Simulation summary

| Formula | Symmetry | System | Functional | Remark | Result | lab value |
|---|---|---|---|---|---|---|
| hexagonal TiAgIn | P6_3/mmc | - | HSE | - | formation energy per atom -0.02 eV atom⁻¹ | - |
| trigonal Ni2AlSi2 | P-3m1 | - | rMS-RPBEl | - | DOS within ~0.2 eV of EF 0.261 states/eV per atom | - |
| triclinic SrB2SiS6 | P1 | - | HSE | - | calculated E_gap 3.75 eV | - |
| tetragonal gold(III) phosphate (AuPO4) | I-4 | - | GGA-PBEsol | - | c33 62.31 GPa; c44 30.33 GPa; Hill-averaged Poisson ratio 0.205; longitudinal sound velocity vl (polycrystalline) 4.310 km/s; aggregate shear-wave velocity VS 2.626 km/s; Debye temperature from elastic constants 371.7 K | - |
| orthorhombic HfTa2NbC4 | Pmm2 | at the lattice parameters of HfTa2VC4 | r2SCAN+SOC | - | DOS within ~0.2 eV of EF 0.300 states/eV per atom | - |
| Ca2SnSeS2 | C2 | - | DFT-LDA | - | formation energy per atom -1.66 eV atom⁻¹ | - |
| SrCaTi2N4 | P4mm | - | PET-OMAD-S (machine-learned potential) | - | Hill-averaged shear modulus GH 55.85 GPa; Young's modulus (Voigt–Reuss–Hill average) 147.0 GPa; c11 188.6 GPa; c12 150.7 GPa; c13 80.34 GPa; c33 206.6 GPa | - |
| monoclinic SrGaTaSe5 | C2/c | - | HSE | - | calculated minimum direct energy gap 0.288 eV | - |
| Ga3Al2AsSb4 | R3m | - | GGA-PBEsol | without LO-TO splitting | highest phonon wavenumber at q = 0 (without LO–TO splitting) 326 cm-1 | - |
| V3Cu | Cmmm | - | GGA-PBEsol | - | volume 12.5 Å3/atom | - |
| tetragonal HfZrGa | P4/nmm | - | BEEF-vdW | - | volume 20.7 Å3/atom | - |
| M'-LuTaO4 | P2/c | - | PET-OMAD-S (machine-learned potential) | doubtful: this method may have relaxed the cell to another structure than the given one | volume 12.5 Å3/atom | volume 11.92 Å³/atom (diffraction) |